{"compound": "InTaScC", "space_group": "P6_3mc, hexagonal", "method": "PET-OMAD-S (machine-learned potential)", "E_f [eV/atom]": -0.6}
{"compound": "In3GaSe3S", "space_group": "P3m1", "system": "+3% biaxial strain in the (0001) plane", "method": "PBE+D3(BJ)", "remark": "without LO-TO splitting", "highest phonon wavenumber at q = 0 (without LO–TO splitting) [1/cm]": 256}
{"compound": "β-HGaO2", "method": "DFT-PBE", "a-axis lattice constant [angstrom]": 3.004, "cell length b [angstrom]": 4.393, "cell parameter along the c axis [angstrom]": 4.995, "ρ [g/cc]": 5.175, "average nearest-neighbor distance [angstrom]": 1.394, "shortest interatomic distance involving Ga [angstrom]": 1.964, "measured": "HGaO2 (phase not stated): density 5.23 g/cm³ (orthorhombic)"}
{"compound": "Ge2Al2Te5", "space_group": "P-3m1, trigonal", "method": "rev-vdW-DF2", "remark": "doubtful", "mean density of states in a window of roughly ±0.2 eV centred on EF [states/eV per atom]": 0.120}
{"compound": "CuPtCo", "space_group": "P3m1, trigonal", "method": "DFT-PBEsol", "magnetic moment [μB/atom]": 0.7}
{"compound": "AlTa3C2 MAX phase", "system": "-2% axial strain in the [1-100] direction", "method": "PET-MAD-S 1.6 (machine-learned potential)", "cell volume per atom [Å^3/atom]": 13, "measured": "unstrained AlTa3C2 (P63/mmc): volume 13.18 Å³/atom (293 K, diffraction)"}
{"compound": "ReW3", "space_group": "Immm, orthorhombic", "system": "-0.8% axial strain in the [010] direction", "method": "PET-OMat-S (machine-learned potential)", "cell volume per atom [Å^3/atom]": 16}
{"compound": "ordered Sn0.25Si0.75", "space_group": "R3m, rhombohedral", "method": "DFT-PBEsol", "remark": "without LO-TO splitting", "highest phonon wavenumber at q = 0 (without LO–TO splitting) [1/cm]": 465}
{"compound": "ordered Hf0.5Zr0.5O2", "space_group": "P2_1/m, monoclinic", "system": "(010) plane strained biaxially by -0.5%", "method": "DFT-PBE", "cell volume per atom [Å^3/atom]": 11}
{"compound": "Ti3C2Si", "space_group": "P63/mmc", "system": "+1.5% biaxial strain in the (0001) plane", "method": "CHGNet 0.3.0 (machine-learned potential)", "E_strain [meV per atom]": 4.264, "mean in-plane stress (negative in compression) [GPa]": 3.485}
{"compound": "WPbLi2O6", "space_group": "P4/m, tetragonal", "method": "DFT-PBEsol", "calculated Eg (direct) [eV]": 0.239}
{"compound": "rutile TiO2", "method": "DFT-r2SCAN", "bulk modulus B0 [GPa]": 235, "measured": "bulk modulus 210 GPa (rutile)"}
{"compound": "MoSeTe", "space_group": "P3m1, trigonal", "method": "PBE+D3(BJ)", "cell volume per atom [Å^3/atom]": 22}
{"compound": "Zr2GeSiO8", "space_group": "I-4, tetragonal", "system": "(001) plane strained biaxially by -3%", "method": "HSE06@PBE", "calculated Eg (direct) [eV]": 6.769}
{"compound": "ordered Zr0.75Hf0.25O2", "space_group": "P-4m2, tetragonal", "system": "(001) plane strained biaxially by +1.5%", "method": "MACE-MPA-0 (machine-learned potential)", "remark": "without LO-TO splitting", "highest phonon wavenumber at q = 0 (without LO–TO splitting) [1/cm]": 644}
{"compound": "zinc-blende GaAs", "space_group": "F-43m", "method": "DFT-HSE06", "calculated electronic band gap [eV]": 0.9, "measured": "band gap 1.42 eV (sphalerite, 298 K)"}
{"compound": "Pb2Si3", "space_group": "Cm, monoclinic", "method": "PET-MAD-S 1.6 (machine-learned potential)", "bulk modulus B0 [GPa]": 56}
{"compound": "rutile CrO2", "space_group": "P42/mnm", "system": "-2.4% biaxial strain in the (110) plane", "method": "DFT-PBEsol", "cell volume per atom [Å^3/atom]": 9, "measured": "unstrained CrO2 (P42/mnm): volume 9.50 Å³/atom (diffraction)"}
{"compound": "Zn5S3SeTe", "space_group": "R3m, rhombohedral", "method": "PET-OMat-S (machine-learned potential)", "E_f [eV/atom]": -0.7}
{"compound": "Al4TeSeS2", "space_group": "P3m1, trigonal", "method": "DFT (LDA)", "lowest q = 0 optical phonon frequency ν_opt (minus sign if imaginary) [1/cm]": 23.67}
{"compound": "antiperovskite PbSr3O", "space_group": "Pm-3m, cubic", "method": "PBE+D3(BJ)", "longitudinal wave speed cL in a polycrystal [km s⁻¹]": 3.968, "transverse sound velocity vt of the polycrystalline aggregate [km s⁻¹]": 2.506, "Debye temperature derived from elastic moduli [K]": 270.8}
{"compound": "ZnMg2O3", "space_group": "P-3m1, trigonal", "method": "AM05+U", "electron effective mass m* [m0]": 0.31}
{"compound": "SnPdY", "space_group": "F-43m, cubic", "method": "WC", "mean density of states in a window of roughly ±0.2 eV centred on EF [states/eV per atom]": 1.159, "avg. Fermi velocity vF [10⁵ m/s]": 2.765}
{"compound": "wurtzite MgO", "space_group": "P63mc", "system": "on the lattice of ZnO", "method": "DFT-PBEsol", "bulk modulus B0 [GPa]": 124, "measured": "unstrained MgO (periclase, Fm-3m): bulk modulus 162.8 GPa (298 K, adiabatic, Voigt-Reuss-Hill average)"}
{"compound": "WHfN2", "space_group": "P-6m2, hexagonal", "method": "MACE-MPA-0 (machine-learned potential)", "remark": "without LO-TO splitting", "highest phonon wavenumber at q = 0 (without LO–TO splitting) [1/cm]": 431}
{"compound": "CuSnO2", "space_group": "P4mm", "method": "r2SCAN+rVV10", "remark": "doubtful: two programs disagree under rev-vdW-DF2", "mean density of states in a window of roughly ±0.2 eV centred on EF [states/eV per atom]": 0.301, "avg. Fermi velocity vF [10⁵ m/s]": 4.319}
{"compound": "GaPO4", "space_group": "I-4, tetragonal", "method": "DFT (LDA)", "elastic tensor component C33 [GPa]": 62.45, "elastic tensor component C44 [GPa]": 21.02, "Poisson's ratio (Voigt–Reuss–Hill average)": 0.225, "longitudinal wave speed cL in a polycrystal [km s⁻¹]": 3.910, "transverse sound velocity vt of the polycrystalline aggregate [km s⁻¹]": 2.328, "Debye temperature derived from elastic moduli [K]": 318.2}
{"compound": "ordered Mg0.5Zn0.5O", "space_group": "P-4m2, tetragonal", "system": "(001) plane strained biaxially by +0.75%", "method": "rigid-ion Morse (force field)", "cell volume per atom [Å^3/atom]": 12}
{"compound": "tetragonal MoMgSr2O6", "method": "DFT-PBEsol", "lowest q = 0 optical phonon frequency ν_opt (minus sign if imaginary) [1/cm]": 27.11, "mean electronic dielectric constant ε∞": 4.865, "polarization-averaged long-wavelength refractive index": 2.206, "birefringence (ne − no)": 0.013}
{"compound": "TiPtN2", "space_group": "R-3m, rhombohedral", "method": "PET-OMat-S (machine-learned potential)", "remark": "without LO-TO splitting", "highest phonon wavenumber at q = 0 (without LO–TO splitting) [1/cm]": 436}
{"compound": "TaAl", "space_group": "P4/mmm", "system": "+1% uniaxial strain along [001]", "method": "PET-OMat-S (machine-learned potential)", "E_strain [meV per atom]": 1.026, "axial stress under uniaxial loading (tensile positive) [GPa]": 1.980}
{"compound": "ordered SnSe0.5Te0.5", "space_group": "R-3m, rhombohedral", "method": "GW (G₀W₀@PBE)", "remark": "doubtful: the step to a band edge, which was taken from another method's bands, may not hold here", "calculated electronic band gap [eV]": 0.0}